Computed values

[PBE+U] Rb2NaCrF6 in Fm-3m: largest atomic spin magnetic moment = 2.910 μ_B
[DFT (PBEsol)] In2ScN3 in P3m1, no. 156: a = 3.503 Å, cell parameter along the c axis = 8.498 Å, density ρ = 5.822 g/cm³, mean NN distance = 2.122 Å
[HSE06@PBE] ordered Ge1.5Sn1.5N4 in C2, no. 5: computed E_gap = 1.82 eV
[PET-OMat-S (machine-learned potential)] TiWO5 in Amm2, -2.4% biaxial strain in the (001) plane: energy difference ΔE with respect to the unstrained lattice = 26.32 meV per atom, average in-plane stress (tensile positive) = -13.66 GPa
[PBE+D3(BJ)] cadmium oxide in Fm-3m, no. 225: volume per atom = 13.2 Å³/atom [experimental value: volume 12.94 Å³/atom (diffraction)]
[r2SCAN meta-GGA] ordered Zr0.5Ti0.5O2 in I-4m2, no. 119, +1% biaxial strain parallel to (001) (remark: without LO-TO splitting): highest-frequency Γ mode without LO–TO splitting = 641 cm-1 [experimental value: unstrained Zr0.5Ti0.5O2 (alloy, Pbcn): highest zone-centre phonon 799 cm⁻¹ (Raman spectroscopy)]
[r2SCAN meta-GGA] AlCuAsCl in R3m, no. 160: directionally averaged hole effective mass (harmonic mean) = 0.405 mₑ
[PET-OMAD-S (machine-learned potential)] Mg6S3SeTe2 in P3m1, no. 156: elastic tensor component C44 = 10.43 GPa